Computed values

orthorhombic Ni<sub>2</sub>PtSi [Fmmm, #69] by DFT-HSE06 -> calculated energy band gap 0.00 eV
orthorhombic Sr<sub>7</sub>Bi<sub>3</sub>N<sub>2</sub> [Cmmm, #65] by r²SCAN+rVV10 -> reflectivity at 450 nm 34 %, reflectivity at 550 nm 30 %, reflectivity at 633 nm 26 %, reflectivity at 650 nm 25 %
tetragonal KN<sub>3</sub> by DFT-r2SCAN -> Bader volume averaged over K sites 19.7 Å3, Bader volume averaged over N sites 15.2 Å3
trigonal AlGeSe<sub>3</sub> [P-31m, #162] by DFT-HSE06 -> calculated energy band gap 2.08 eV
monoclinic Ti<sub>3</sub>Zn<sub>4</sub>Ga<sub>2</sub> [C2/m, #12] by DFT-r2SCAN -> wavelength of the dip in reflectivity 500 nm, R<sub>min</sub> at the reflectivity dip 39 %
monoclinic K<sub>2</sub>ZnBr<sub>4</sub> [P2<sub>1</sub>/m, #11] by r²SCAN+rVV10 -> shear modulus 4.8 GPa, Young's modulus 12.9 GPa, Poisson's ratio (μ) 0.35, ρ 3.44 g cm⁻³, modulus of hydrostatic compression 14.2 GPa, universal anisotropy index A^U 7.0
tetragonal VCuSb [I4/mmm, #139] by DFT-r2SCAN -> Bader volume averaged over V sites 11.6 Å3, Bader volume averaged over Cu sites 14.3 Å3, Bader volume averaged over Sb sites 24.4 Å3
monoclinic VFe<sub>5</sub>Rh<sub>6</sub> [P2/m, #10] by DFT-r2SCAN -> average partial charge on vanadium by Bader partitioning 1.19 e, average partial charge on iron by Bader partitioning 0.64 e, average partial charge on rhodium by Bader partitioning -0.73 e
orthorhombic Ac<sub>2</sub>PtO<sub>4</sub> [Cmce, #64] by DFT-r2SCAN -> number of 5d electrons per platinum atom in filled states 8.3, band center ε_5d − E<sub>VBM</sub> of occupied Pt states -2.51 eV, number of 6d electrons per actinium atom in filled states 1.1, band center ε_6d − E<sub>VBM</sub> of occupied Ac states -2.58 eV, number of 5f electrons per actinium atom in filled states 0.4, band center ε_5f − E<sub>VBM</sub> of occupied Ac states -1.99 eV
Hf2TiPd4P4 [Pm] by DFT-r2SCAN -> Hf 5d PDOS at E<sub>F</sub> (states/eV/Hf atom) 0.13, Ti 3d PDOS at E<sub>F</sub> (states/eV/Ti atom) 0.34, Pd 4d PDOS at E<sub>F</sub> (states/eV/Pd atom) 0.058, P 3p PDOS at E<sub>F</sub> (states/eV/P atom) 0.057
hexagonal LaAu<sub>3</sub> [P6<sub>3</sub>/mmc, #194] by DFT-r2SCAN -> electronic density of states N(E<sub>F</sub>) with SO coupling 0.40 per eV per atom
monoclinic Na<sub>2</sub>AgMgF<sub>6</sub> [P2<sub>1</sub>/c, #14] by DFT-r2SCAN -> max. atomic-sphere spin moment m<sub>s</sub> 0.59 μ_B, stabilization energy of the best altermagnetic state over the best competing magnetic state -1.2 meV per magnetic atom
tetragonal Au<sub>6</sub>InSn [P4/mmm, #123] by DFT-r2SCAN -> electric field gradient V<sub>zz</sub> at In -0.59 ×10²¹ V/m², asymmetry parameter of the electric field gradient at In 0.00, absolute value of the nuclear quadrupole coupling constant of indium 11.1 MHz, highest NQR transition frequency for In 1.85 MHz, electric field gradient V<sub>zz</sub> at Sn 1.90 ×10²¹ V/m², asymmetry parameter of the electric field gradient at Sn 0.00
triclinic Li<sub>6</sub>AsS<sub>5</sub>At [P1, #1] by r²SCAN shifted to the HSE06 gap + spin-orbit coupling -> calculated onset energy in excess of the band gap E<sub>g</sub> 1.32 eV, direct-transition absorption onset at α = 10 × 10⁴ cm⁻¹ 4.08 eV, direct optical absorption coefficient α at λ = 589 nm 0.27 per μm, photovoltaic efficiency limit of a 0.5 μm film from direct optical transitions 6.3 %
orthorhombic NiRu<sub>4</sub>Ir [Amm2, #38] by DFT-r2SCAN -> DOS(E<sub>F</sub>) 0.82 per eV per atom
orthorhombic CaFeIr [Imma, #74] by DFT-r2SCAN -> magnitude of the Fe spin magnetic moment with spin-orbit coupling 2.99 μ_B
ScCrC2 [P63/mmc] by DFT-r2SCAN -> electric field gradient V<sub>zz</sub> at Sc -0.50 ×10²¹ V/m², asymmetry parameter of the electric field gradient at Sc 0.06, absolute value of the nuclear quadrupole coupling constant of scandium 2.64 MHz, highest NQR transition frequency for Sc 0.566 MHz, electric field gradient V<sub>zz</sub> at Cr -5.60 ×10²¹ V/m², asymmetry parameter of the electric field gradient at Cr 0.23
La8MgZn2 [C2/m] by DFT-r2SCAN -> Bader volume averaged over La sites 32.7 Å3, Bader volume averaged over Mg sites 33.0 Å3, Bader volume averaged over Zn sites 30.7 Å3
tetragonal Zr<sub>2</sub>Ru [P4/mmm, #123] by DFT-r2SCAN -> bulk modulus B<sub>0</sub> 141 GPa
rhombohedral AuTaF<sub>6</sub> [R-3, #148] by DFT-r2SCAN -> m<sub>n</sub>* parallel to the (001) plane 1.0 mₑ, electron effective mass along c 0.74 mₑ
monoclinic Sc<sub>5</sub>HfSb<sub>6</sub> [C2/m, #12] by r²SCAN+rVV10 -> interband ε<sub>2</sub> at 0.5 eV 6.1, interband ε<sub>2</sub> at 0.75 eV 11, interband ε<sub>2</sub> at 1 eV 11, interband ε<sub>2</sub> at 1.25 eV 11, interband ε<sub>2</sub> at 1.5 eV 13, interband ε<sub>2</sub> at 2 eV 16
monoclinic C<sub>10</sub>H<sub>8</sub>Cl<sub>2</sub>Fe [C2/c, #15] by r²SCAN+rVV10 -> bulk modulus B<sub>0</sub> 14 GPa
monoclinic Ag<sub>2</sub>NpO<sub>2</sub>(PO<sub>4</sub>)<sub>2</sub> [C2/m, #12] by DFT-HSE06 -> calculated energy band gap 1.80 eV
monoclinic Ce<sub>3</sub>Th<sub>3</sub>O<sub>11</sub> [Pm, #6] by r²SCAN+U (remark: One compound that might be among its lowest competing phases, Ce16O27 (from the Materials Project, space group P1, with 86 atoms in its primitive cell), went uncalculated, so the energy above the hull may be too low) -> convex hull distance ΔE<sub>hull</sub> 27 meV per atom
orthorhombic V<sub>4</sub>RuRh<sub>3</sub> [Pmc2<sub>1</sub>, #26] by DFT-r2SCAN -> magnetization M 0.00 μB per atom
orthorhombic FeCoNi<sub>2</sub> [Cmmm, #65] by DFT-r2SCAN -> Bader volume averaged over Fe sites 10.3 Å3, Bader volume averaged over Co sites 10.8 Å3, Bader volume averaged over Ni sites 11.2 Å3
tetragonal HfMn<sub>2</sub>Pt<sub>5</sub> [I4/mmm, #139] by DFT-r2SCAN -> mean atomic volume 15.4 Å3/atom
SrPdZnSn2 [P4/nmm] by DFT-r2SCAN -> interband ε<sub>2</sub> at 0.5 eV 53, interband ε<sub>2</sub> at 0.75 eV 38, interband ε<sub>2</sub> at 1 eV 30, interband ε<sub>2</sub> at 1.25 eV 20, interband ε<sub>2</sub> at 1.5 eV 17, interband ε<sub>2</sub> at 2 eV 11
orthorhombic Mg<sub>6</sub>GaGe<sub>2</sub> [Immm, #71] by DFT-r2SCAN -> d<sub>NN</sub>(Mg–Ge) 2.76 Å, d<sub>NN</sub>(Mg–Ga) 2.77 Å
tetragonal HgSe [P4<sub>2</sub>/mnm, #136] by r²SCAN+rVV10 -> ΔH<sub>f</sub> -0.18 eV per atom [experiment: HgSe (cubic, F-43m): formation enthalpy -59 kJ/mol, or -0.306 eV/atom]
Li4CrRhO6 [P1] by r²SCAN+U -> calculated energy band gap 0.30 eV
triclinic C<sub>14</sub>H<sub>40</sub>Si<sub>6</sub> [P-1, #2] by r²SCAN+rVV10 -> ΔH<sub>f</sub> -0.21 eV per atom